[r2SCAN] ordered CdSe₀.₈Te₀.₂ (No. 82), neutral Te self-interstitial, 30-atom cell: calculated widest gap near the Fermi level = 0.760 eV, calculated gap between filled and empty levels = 0.760 eV [lab value: CdSe0.8Te0.2 (alloy, P63mc): band gap 1.56 eV (film, optical absorption)]
[PBEsol] In2SnTe (I-42d), neutral Sn-on-Te antisite, 32-atom cell, from the pure elements (remark: doubtful): defect formation energy = 1.02 eV
[r2SCAN+SOC] Pt₅Zn₂Al (No. 55) (remark: doubtful: it includes the strain energy of another functional's geometry): energy of formation = -0.63 eV per atom
[evGW@r2SCAN] Si₆C₅Ge (No. 21): calculated widest gap near the Fermi level = 0.855 eV, calculated gap between filled and empty levels = 0.855 eV
[HSE06+D3(BJ)] At₂Br (No. 5), two-dimensional structure, 4 layers: electron affinity = 4.95 eV
[HSE06] NiAl₅ (No. 164), (10-10) surface plane, 9.8 Å film: calculated band gap = 0.00 eV
[GAM] Y₂Au₂In (No. 127), neutral Au-site vacancy, 30-atom cell: density of states within about 0.4 eV of the Fermi level = 0.694 states/eV per atom
[r2SCAN] ordered Mg₀.₅Hg₀.₅S, (010) surface slab, about 9 Å thick (on the ordered crystal's own axes), with Cd for the outermost Hg: ionization potential = 6.11 eV
[OFR2] Y2PtSi3 (Fmmm), Lu substituting for Y (next to 4 Pt and 8 Si), 1 in 8: density of states within about 0.4 eV of the Fermi level = 0.346 states/eV per atom
[HISS] Zr3N2 (R3m), (11-20) surface, 6.4 Å film: calculated band gap = 0.00 eV
[DSH] In₂Ga₄PAs₅ (No. 156), In-site Pb (next to 1 As and 3 P), 1 in 8 (remark: doubtful): net spin moment of the cell = 0.000 μB, largest spin moment on one atom = 0.000 μB
[HSE06] Rb₂Te₅ (No. 12), (001) surface plane, 15.3 Å film: calculated smallest direct gap = 0.924 eV
[HSE06+D3(BJ)] ordered WSe₁.₅Te₀.₅ (No. 1), Se-site Bi (site 5 of 6), 1 in 12: calculated widest gap near the Fermi level = 0.576 eV, calculated gap between filled and empty levels = 0.000 eV
[vdW-DF3-opt2] ZrPd₂Sb (No. 194), Sb-site As, 1 in 8: substitution energy = 0.21 eV
[r2SCAN+rVV10] LiBa₃Ru₂O₉ (No. 164), neutral O-site vacancy (next to 1 Ru), 30-atom cell: density of states within about 0.4 eV of the Fermi level = 0.634 states/eV per atom
[r2SCAN] La₄Zn₂O (No. 139), (001) surface plane, 7.3 Å film: density of states within about 0.2 eV of the Fermi level = 0.891 states/eV per atom